ordered In0.25Ga0.75N in P-4m2 by DFT (PBE) -> computed bandgap 0.97 eV; vs observed: In0.25Ga0.75N (alloy, wurtzite, P63mc): band gap = 2.71 eV (film, spectroscopic ellipsometry)
Ru in Fm-3m by GFN1-xTB (tight binding) -> polycrystalline shear modulus in the Voigt-Reuss-Hill approximation 150.9 GPa, polycrystalline Young's modulus (Hill) 366.3 GPa, C11 347.1 GPa, C12 146.8 GPa, C44 198.6 GPa, νH 0.214; vs observed: Ru (P63/mmc): shear modulus = 172.6 GPa; Ru (hcp, P63/mmc): Young's modulus = 432 GPa, Poisson's ratio = 0.25 (298 K, annealed)
MnFeNi6 in P4/mmm by DFT (PBEsol) -> DOS within ~0.2 eV of EF 0.738 states/eV per atom, spin polarisation of the electronic states near the Fermi level -33.50 %, maximum site-projected spin moment 3.149 Bohr magnetons
WMnZn in Ama2 by DFT (PBEsol) -> DOS within ~0.4 eV of EF 0.929 states/eV per atom
ordered PbZr0.5Ti0.5O3 in Pmm2 by hybrid DFT (HSE06) -> computed direct gap Eg,dir 3.683 eV
InN by DFT (r2SCAN) (remark: without LO-TO splitting) -> highest Γ-point phonon frequency 571 cm⁻¹; vs observed: InN (F-43m): highest zone-centre phonon = 457 cm⁻¹ (film, Raman scattering)
InBNP in P3m1 by PBE+D3(BJ) -> D_calc 4.417 g/cm^3, average nearest-neighbour interatomic distance 1.986 Å, lattice parameter a 3.362 Å, c-axis lattice parameter 6.553 Å, average distance from the In site to its 3 nearest neighbors 2.030 Å
In3GaAl4O12 in R3 by DFT (r2SCAN) -> average electron effective mass 0.32 mₑ
Pt3NiAl4 in R3, -1.5% strain applied along the [11-20] axis by DFT (PBE) -> E_strained − E_unstrained 2.045 meV atom⁻¹, σ_uniaxial (tensile > 0) -3.074 GPa
H2TeO3 in P1, at 10 GPa by r²SCANh -> computed bandgap 4.10 eV
β-Si3N4 in P63/m, +1% uniaxial strain along [1-100] by PET-OMat-S (machine-learned potential) -> mean atomic volume 10.7 Å3/atom; vs observed: unstrained Si3N4 (P63/m): volume = 10.39 Å³/atom (150 K, diffraction)
Cd2ZnCl6 in P-3m1 by PET-MAD-S 1.6+D3(BJ) (machine-learned potential) -> mean atomic volume 23.5 Å3/atom
MoO3, two-dimensional structure, in-plane εxx = εyy = +1.5% by rSCAN -> VBM depth below vacuum 9.02 eV
InGaSe2 in P-6m2 by r²SCAN+D3(BJ) -> orientationally averaged effective hole mass (harmonic average) 0.248 mₑ
Nd2SbO2 in I4/mmm, (110)-plane biaxial strain: +2%, cell clamped out of plane by DFT (PBE) -> magnetic moment 1.24 μ_B/atom
LuTaCl8 in P2 by PBE+D3(BJ) -> computed direct gap Eg,dir 2.015 eV
ScSbSeTe2, sheet by DFT (PBE) -> orientationally averaged effective hole mass (harmonic average) 0.409 mₑ
LiBr in P63/mmc by GW (G0W0 from PBE) -> computed direct gap Eg,dir 6.994 eV; vs observed: LiBr (rock salt, Fm-3m): band gap = 7.6 eV (mostly low-temperature values)
ZnSiPBi in R3m by PET-MAD-S 1.6 (machine-learned potential) -> mean atomic volume 24.5 Å3/atom
SnPtS2Se2 in Pm, [010] axis strained by +2.4%, remaining dimensions unchanged by PBE+D3(BJ) -> average nearest-neighbour interatomic distance 2.541 Å, shortest bond length from S to its first coordination sphere 2.434 Å, maximum first-shell S–neighbour separation r_max 2.629 Å
wurtzite CuH, (10-10) plane strained biaxially by +2% by DFT (PBEsol) -> mean atomic volume 7.9 Å3/atom; vs observed: unstrained CuH (P63mc): volume = 8.36 Å³/atom (diffraction)
ZnO, [1-100] axis strained by +2%, remaining dimensions unchanged by SevenNet-l3i5 (machine-learned potential) (remark: without LO-TO splitting) -> highest Γ-point phonon frequency 497 cm⁻¹; vs observed: unstrained ZnO (P63mc): highest zone-centre phonon = 551.7 cm⁻¹ (single crystal, 10 K, inelastic neutron scattering)
CaZnCl4, two-dimensional structure, in-plane εxx = εyy = +0.75% by DFT (PBE) -> conduction band minimum below the vacuum level 3.89 eV
ScNbO4 in P-4m2, on the lattice of YNbO4 by DFT (PBEsol) (remark: without LO-TO splitting) -> highest Γ-point phonon frequency 594 cm⁻¹